First-principles data

crystal, space group, system, method, remark, result, experiment
(0 1 0)-oriented Zn2SnAs3 surface, No. 9, t_film = 18.3 Å, r2SCAN meta-GGA, -, workfunction 5.49 eV, -
half-Heusler ScNiBi, -, -, HSE06 hybrid DFT, -, calculated widest gap in the density of states around EF 0.274 eV; calculated highest occupied to lowest unoccupied eigenvalue gap 0.274 eV, -
(10-10)-oriented Y3RhPd2Sn3 surface, No. 189, t_film = 13.0 Å, mBEEF, -, workfunction 3.25 eV, -
Sr3Cu4As4, No. 164, "point defect Ba_Sr (site 2 of 2), substituted fraction x = 1/9", r2SCAN meta-GGA, -, cell parameter a 4.180 Å; c 15.87 Å; mean dopant-site bond length (CN = 12) 3.355 Å; relative change in mean atomic volume 1.237 %, -
(1 0 0)-oriented ZrHgS2 surface, No. 15, t_film = 6.2 Å, MACE-MPA-0 (machine-learned potential), doubtful, specific surface energy 0.31 J m-2, -
Pb2SnSe2Te, No. 164, "point defect I_Te, substituted fraction x = 1/4", HSE06 hybrid DFT, -, substitutional energy 0.39 eV, -
SnAl2O4, No. 40, "point defect Cu_i (q = 0), cell size N_atoms = 42", r2SCAN+D3(BJ), -, total magnetic moment per cell 1 μB; largest atomic spin magnetic moment 0.181 μB, -
SnPbHgO2Cl2, No. 8, -, MACE-MPA-0 (machine-learned potential), doubtful: the cell and its end members may not have kept one structure, mixing enthalpy with respect to C2/m Pb2HgO2Cl2 and C2/m Sn2HgO2Cl2 -4.746 meV/atom, -
Cd3ZnHg2O6, C2/m, -, r2SCAN meta-GGA, -, formation energy from the elements -0.96 eV/atom, -
Cu4ZnCdGe2S4Te4, No. 1, -, MACE-MPA-0 (machine-learned potential), -, mean atomic volume 24.1 Å3/atom, -
In2AlAsSb2, No. 6, -, r2SCAN meta-GGA, -, cell parameter a 7.663 Å; lattice parameter b 4.428 Å; c 10.83 Å, -
GdV4Mn3O12, No. 204, "point defect Vac_Mn (q = 0), cell size N_atoms = 40", r2SCAN meta-GGA, -, average DOS within approximately ±0.4 eV of the Fermi level 0.290 states/eV per atom; DOS spin polarization near EF 99.65 %; total magnetic moment per cell 47 μB; largest atomic spin magnetic moment 6.789 μB, -
ordered In0.75Ga0.25As, No. 156, -, HSE06 hybrid DFT, -, calculated widest gap in the density of states around EF 0.324 eV; calculated highest occupied to lowest unoccupied eigenvalue gap 0.324 eV, "In0.75Ga0.25As (alloy, F-43m): band gap 0.57 eV (13 K, photoluminescence)"
Sb4Se3, R-3m, -, DFT-LDA, doubtful: it includes the strain energy of another functional's geometry, formation energy from the elements -0.19 eV/atom, -
(3 1 1)-oriented Pd surface, -, t_film = 8.2 Å, HSE06 hybrid DFT, doubtful: it includes the strain energy of another functional's geometry, specific surface energy 1.57 J m-2, "Pd (fcc, Fm-3m): mean surface energy 2.1 J/m²"
(0001)-oriented Nb4W3 surface, No. 166, t_film = 6.5 Å, r2SCAN+SOC, -, specific surface energy 3.59 J m-2, -
(1 1 0)-oriented V2AgO6 surface, No. 2, t_film = 9.9 Å, r2SCAN meta-GGA, -, largest atomic spin magnetic moment 0.466 μB, -
TaNb3Al12, P2/m, "neutral Nb-on-Al antisite (site 6 of 6), 32-atom cell", HSE06 hybrid DFT, -, average DOS within approximately ±0.4 eV of the Fermi level 0.157 states/eV per atom, -
IrPt3, No. 221, "point defect H_i (q = 0), Ir-rich case, periodic cell with 32 atoms", r2SCAN meta-GGA, -, ΔEf 0.72 eV, -
Zn4SbPN6, Cm, -, rev-vdW-DF2, doubtful: it includes the strain energy of another functional's geometry, formation energy from the elements -0.17 eV/atom, -
ZrTiSe2S2, P2/m, -, rev-vdW-DF2, -, formation energy from the elements -1.41 eV/atom, -
MgSc5Pt4, No. 123, "point defect Mg_Sc (q = 0) (site 1 of 3), cell size N_atoms = 40", r2SCAN meta-GGA, -, average outward displacement of the defect's nearest neighbors 0.004 Å; maximum change in position of a host atom 0.078 Å, -
ordered ZnS0.75Te0.25, No. 38, "point defect P_Te, substituted fraction x = 1/4", vdW-DF2, doubtful: it includes the strain energy of another functional's geometry, substitutional energy 0.48 eV, -
Ga7P3As2Sb2, Cm, "neutral P vacancy (site 2 of 3), 42-atom cell", DFT (PBEsol), doubtful: it relaxed to a cell whose proportions differ from the given one's by over 8%, total magnetic moment per cell 0.348 μB; largest atomic spin magnetic moment 0.030 μB, -
Ga2Al2As3Sb, No. 156, "point defect As_Al (q = 0) (site 1 of 2), cell size N_atoms = 32", r2SCAN meta-GGA, -, average outward displacement of the defect's nearest neighbors 0.118 Å; maximum change in position of a host atom 0.135 Å, -
(0 0 1)-oriented Ir2NiGe4 surface, No. 12, t_film = 11.1 Å, HISS, -, calculated band-gap energy 0.00 eV, -
Mg2FeCo3, R-3m, "Ni substituting for Co, 1 in 12", HSE06 hybrid DFT, doubtful: the cell isn't fully relaxed, substitutional energy 0.02 eV, -
Co21Ga2B6, Fm-3m, "Ir substituting for Co (next to 2 B), 1 in 21", DFT (PBEsol), -, cell parameter a 10.38 Å; mean dopant-site bond length (CN = 2) 2.139 Å; relative change in mean atomic volume 1.676 %, -
SbSe, No. 164, -, r2SCAN+D3(BJ), -, calculated highest occupied to lowest unoccupied eigenvalue gap 0.000 eV, -
Cu7P, No. 225, "point defect P_Cu (q = 0) (next to 10 Cu and 2 P), Cu-rich case, periodic cell with 32 atoms", r2SCAN meta-GGA, -, ΔEf 0.63 eV, -
Ta2Pt2Se5Te3, No. 156, "point defect Li_i (q = 0), cell size N_atoms = 36", r2SCAN meta-GGA, -, average DOS within approximately ±0.4 eV of the Fermi level 0.379 states/eV per atom, -
Cr7Co, No. 229, two solute atoms far from each other, MACE-MPA-0 (machine-learned potential), -, E_int of the pair (< 0 for attraction) -0.133 eV, -